crystal & symmetry & system & functional & remark & result & experimental value \\
\hline
3R-MoS$_2$ & - & nanosheet, N = 5 layers & r2SCAN+rVV10 & doubtful & VBM depth below vacuum 5.50 eV & MoS2 (2H monolayer, P63/mmc): ionisation energy 6.02 eV (monolayer, UPS) \\
anti-CdI2-type Ti$_2$O & - & - & LDA & - & DOS within ~0.2 eV of E$_F$ 0.357 states/eV per atom; Fermi-surface average of v$_F$ 3.653 10⁵ m/s & - \\
Ge2As2O & Cmc21 & - & PBE+D3 & - & V/N 21.6 Å³/atom & - \\
trigonal Te & P3$_2$21 & neutral fluorine interstitial defect ($\mathrm{F_{i}}$), 27-atom cell, chemical potentials of the pure elements & LDA & doubtful: it includes the strain energy of another functional's geometry & defect formation enthalpy ΔH$_f$ -1.85 eV & - \\
monoclinic Sc$_9$Al$_6$C$_2$N$_{13}$ & Cm & two widely spaced dopants & r2SCANh & doubtful: the moment doesn't fit the electron count, so bands are partly filled on this k-mesh & calculated occupied-unoccupied gap 0.000 eV; net spin magnetic moment per cell 0.750 Bohr magnetons; largest atomic spin magnetic moment 0.324 Bohr magnetons & - \\
HfSiC2 & R3m & (11-20) surface, 4.9 Å film & PBEsol & - & VBM depth below vacuum 3.76 eV & - \\
trigonal ScGe$_2$SbTe$_5$ & P3m1 & bismuth substitutional on scandium ($\mathrm{Bi_{Sc}}$), 1/4 substitution & rev-vdW-DF2 & - & calculated maximum gap around the Fermi energy 0.492 eV; calculated occupied-unoccupied gap 0.492 eV & - \\
orthorhombic Al$_2$Cu & Cmcm & - & revPBE & - & DOS within ~0.4 eV of E$_F$ 0.342 states/eV per atom & - \\
MgCd4ZnSe3S3 & Pm & - & LDA & - & density ρ 4.968 g/cm³; average nearest-neighbor distance 2.454 Å; lattice constant a 7.097 Å; length of lattice vector b 4.082 Å; unit-cell edge length c 10.06 Å; conventional unit-cell parameter β 90.03 ° & - \\
(11$\bar{2}$0)-oriented rhombohedral LiInAsCl surface & R3m & 4.2 Å thin film & PBEsol & - & surface energy σ 0.38 J m-2 & - \\
orthorhombic Ti$_2$Ni$_2$SnSi & Pmn2$_1$ & - & PBEsol & - & V/N 14.5 Å³/atom & - \\
(111)-oriented cubic Cs$_2$SnI$_6$ surface & Fm$\bar{3}$m & 13.9 Å thin film & PBE & - & VBM depth below vacuum 5.72 eV & Cs2SnI6 (Fm-3m): ionisation energy 5.94 eV (powder, 300 K, UPS) \\
In4Ga2P3Sb3 & Cm & - & r2SCAN & doubtful: it includes the strain energy of another functional's geometry & E$_{form}$ -0.27 eV per atom & - \\
monoclinic ordered Si$_{0.5}$Ge$_{0.5}$ & Pm & - & HSE06 & - & calculated maximum gap around the Fermi energy 0.911 eV; calculated occupied-unoccupied gap 0.911 eV & Si0.5Ge0.5 (alloy, amorphous): optical gap 1.43 eV (film, hydrogenated a-Si,Ge:H, about 50 at.% Ge, magnetron sputtered, Tauc plot) \\
2H-Si & - & - & r2SCAN & - & G$_{VRH}$ 68.47 GPa; isotropic Young's modulus in the Voigt–Reuss–Hill (VRH) scheme 166.4 GPa; second-order elastic constant C$_{11}$ 200.1 GPa; second-order elastic constant C$_{12}$ 53.11 GPa; second-order elastic constant C$_{13}$ 35.47 GPa; second-order elastic constant C$_{33}$ 228.3 GPa & Si (Fd-3m): shear modulus 66.5 GPa, Young's modulus 169 GPa (single crystal, bulk crystal) \\
(110)-oriented orthorhombic MnFeNi surface & Pmmm & 4.0 Å thin film & r2SCAN & - & net magnetic moment μ 2.42 μ_B/atom & - \\
TiZrSnSiO8 & P-1 & - & revPBE & doubtful: it includes the strain energy of another functional's geometry & alloy formation enthalpy from the C2/m parent compounds TiSn$_2$SiO$_8$ and TiZr$_2$SiO$_8$ 12.04 meV per atom & - \\
ferroelectric LiTaO$_3$ & R3c & neutral antisite lithium on the tantalum sublattice ($\mathrm{Li_{Ta}}$), 40-atom cell, chemical potentials of the pure elements & revPBE & doubtful: it includes the strain energy of another functional's geometry & defect formation enthalpy ΔH$_f$ 13.23 eV & - \\
monoclinic Mg$_2$Cd$_2$ZnHg$_3$Te$_8$ & Cm & - & PBE & - & reciprocal of the direction-averaged inverse hole effective mass 0.119 m_e; alloy formation enthalpy from the Pmm2 parent compounds MgCdHg$_2$Te$_4$ and MgCdZn$_2$Te$_4$ 1.605 meV per atom & - \\
Cl3 Cs2 F3 Pt1 & Fmm2 & - & r2SCAN & - & V/N 26.2 Å³/atom & - \\
tetragonal MgO & P4$_2$/mnm & neutral missing magnesium atom ($\mathrm{v_{Mg}}$), 32-atom supercell, Mg-rich conditions & SevenNet-l3i5+D3(BJ) (machine-learned potential) & - & defect formation enthalpy ΔH$_f$ 8.94 eV & - \\
zinc blende GaP & - & neutral missing phosphorus atom ($\mathrm{v_{P}}$), 32-atom supercell, P-rich conditions & PBEsol & - & defect formation enthalpy ΔH$_f$ 3.57 eV & - \\
CuZnO2 & P3m1 & - & LDA & - & DOS within ~0.4 eV of E$_F$ 0.684 states/eV per atom & - \\
WGeSi & - & thin film exposing the (110) face, ~9 Å thick, outermost Ge replaced by Sn & PBEsol & - & DOS within ~0.2 eV of E$_F$ 0.714 states/eV per atom & - \\
(11$\bar{2}$0)-oriented hexagonal Li$_3$P surface & - & 6.3 Å thin film & HSE06@PBE & - & calculated electronic band gap 1.64 eV & - \\
orthorhombic InAlPSb & Pmm2 & neutral antisite aluminum on the indium sublattice ($\mathrm{Al_{In}}$), 32-site supercell & LDA & - & calculated occupied-unoccupied gap 0.163 eV & - \\
orthorhombic MnCoP & Pnma & - & PBEsol & - & lattice constant a 5.771 Å; length of lattice vector b 3.412 Å; unit-cell edge length c 6.592 Å; density ρ 7.411 g/cm³; average nearest-neighbor distance 2.228 Å; shortest interatomic contact 2.157 Å & a = 5.96, b = 3.49, c = 6.717 Å (diffraction, on the paper's own axes) \\
TaNbC2 & R-3m & neutral Ta vacancy, 28-atom cell, from the pure elements & r2SCAN+SOC & - & defect formation enthalpy ΔH$_f$ 3.98 eV & - \\
rhombohedral ZnSiSb$_2$ & R3m & aluminum substitutional on silicon ($\mathrm{Al_{Si}}$), 1/13 substitution & r2SCAN & doubtful: it includes the strain energy of another functional's geometry & ΔE$_{sub}$ -1.04 eV & - \\
AlB2-type YB$_2$ & - & neutral oxygen interstitial defect ($\mathrm{O_{i}}$), 24-atom supercell, Y-rich conditions & PBEsol & doubtful: it includes the strain energy of another functional's geometry & defect formation enthalpy ΔH$_f$ -2.45 eV & - \\
LiBeAs & - & thin film exposing the (100) face, ~9 Å thick, indexed on the ordered crystal's axes & PBEsol & - & VBM depth below vacuum 4.27 eV & - \\
tetragonal PtZnO$_2$ & P4/nmm & - & rev-vdW-DF2 & doubtful & reciprocal of the direction-averaged inverse hole effective mass 3.751 m_e & - \\